r2SCAN+rVV10 run on Zn₂GeTe₄ in P3̄m1, #164, (112̄0) face finished: surface energy = 0.2 J/m2
DFT (r2SCAN) run on Ni2HfGa in Fm-3m, elements: metals finished: energy of the cheapest swap of two unlike atoms = 1.66 eV
r2SCAN+rVV10 run on Cu₄Pt₅IrTe₁₁I₄ in C2/m, #12 finished: density = 8.35 g/cm³, energy above competing phases = 84 meV/atom, cohesive energy = 3.79 eV/atom, states at Fermi level = 0.21 per eV per atom
hybrid DFT (HSE06) run on Ga₃RhO₆ in P2₁/m, #11 finished: calculated band gap = 3.3 eV
DFT (r2SCAN) run on YMnFeSi₂ in I4̄m2, #119 finished: formation energy = -0.6 eV/atom
DFT (r2SCAN) run on Gd₃Be₄ScAl₄O₁₆ in Pm, #6 (remark: the magnetic order is undecided) finished: magnetic moment = 0.2 μB/atom
r2SCAN+rVV10 run on In2Sn2Te3 in R-3m finished: bulk modulus = 38 GPa
the study of adsorption in BEEF-vdW (on RPBE's structures) run on PdTi₄Te₈ in P3̄m1, #164, (022̄1) face finished: spread of the adsorption energy of Cl over BEEF-vdW's ensemble = 0.30 eV
HSEsol run on (NH₄)₃NaSn₄F₁₂ in P1, #1 finished: calculated band gap = 4.7 eV
DFT (r2SCAN) run on CaRh₂Ga₂ in Fddd, #70 finished: surface energy of the lowest termination of the easiest face = 0.84 J/m², work function of the lowest termination of the easiest face = 2.32 eV, share of Rh in the easiest face as seen from above = 27 %
r2SCAN+rVV10 run on BaMgTe₂ in R3̄m, #166 finished: magnetic moment = 0.0 μB/atom
G0W0 from r2SCAN (with r2SCAN's spin-orbit coupling added) run on BiAsO4 in I41/a finished: calculated least direct gap by G0W0 with spin-orbit coupling = 4.48 eV, calculated excess of the least direct gap over the band gap by G0W0 with spin-orbit coupling = 0.11 eV
B3LYP run on cubic BaSnO3 in Pm-3m finished: volume = 14 Å³/atom [lab value: volume = 13.87 Å³/atom (diffraction)]
r2SCAN+rVV10 run on bismuth disulfide in C2/m, #12 finished: density = 6.29 g/cm³, energy above competing phases = 10 meV/atom, cohesive energy = 3.24 eV/atom
DFT (r2SCAN) run on SrLa₄Al₆O₁₆ in Pm, #6 finished: density = 5.45 g/cm³, energy above competing phases = 112 meV/atom, cohesive energy = 6.56 eV/atom
DFT (r2SCAN) run on Zr₁₂Co₁₅Al₃₂ in R3̄m, #166 finished: shear modulus = 101 GPa, Young's modulus = 244 GPa
HSE06 (with r2SCAN's spin-orbit coupling added) run on Bi₆MoO₉Cl₆ in C2/m, #12, gap: HSE06, wavelength: 589, thickness: 500 finished: calculated band gap with spin-orbit coupling = 3.14 eV, calculated excess of the least direct gap over the band gap with spin-orbit coupling = 0.19 eV
r2SCAN+rVV10 run on Ca3GeI2 in C2/m finished: volume = 33 Å³/atom
DFT (r2SCAN) run on NaBC6 in P-6 finished: density = 1.96 g/cm³, energy above competing phases = 56 meV/atom, cohesive energy = 6.69 eV/atom, states at Fermi level = 0.00 per eV per atom
r2SCAN+rVV10 run on MgMo₃S₄ in P1, #1, neutral S vacancy, S-rich finished: formation energy = 3.6 eV
DFT (r2SCAN) run on NdYGaAlO₆ in P1̄, #2 finished: bulk modulus = 198 GPa
derived from HSE06, and from the study of self-trapping (r2SCAN+rVV10, with the carrier's self-interaction removed) run on Mg₃Zn₁₂AlOF₃₁ in P1, #1 finished: calculated band gap less the depth of the self-trapped hole's level = 1.65 eV
hybrid DFT (HSE06) run on KB₄C₂N₃ in Amm2, #38 finished: calculated band gap = 2.6 eV
r2SCAN+rVV10 run on Rb₂ClF·2H₂O in Pmm2, #25 finished: density = 2.55 g/cm³, cohesive energy = 3.54 eV/atom
DFT (r2SCAN) run on NiZnAs in P4/nmm, #129, (111) face, no spin finished: surface energy = 0.9 J/m2
hybrid DFT (HSE06) run on cadmium metagermanate ilmenite finished: volume = 11 Å³/atom [lab value: CdGeO3 (C2/c): volume = 13.41 Å³/atom (diffraction)]
r2SCAN+rVV10 run on Cs₄Li₂SiAs₂Te₂ in P2/c, #13 finished: formation energy = -0.9 eV/atom
DFT (r2SCAN) run on weberite-type Ag₂Te₂O₇, (010) face finished: surface energy = 0.8 J/m2
r2SCAN+rVV10 run on CdSiTe3 in C2/m finished: formation energy = -0.1 eV/atom
DFT (r2SCAN) run on Zr₂Fe₃Ni in P1, #1, (11̄0) face finished: surface energy = 2.3 J/m2
r2SCAN+U run on Rb₂Ba₄Mn₅TeO₁₈ in R3̄m, #166 finished: density = 5.85 g/cm³, energy above competing phases = 43 meV/atom
optB86b-vdW run on Tl₂SrTe₂ in R3̄m, #166 finished: formation energy = -0.9 eV/atom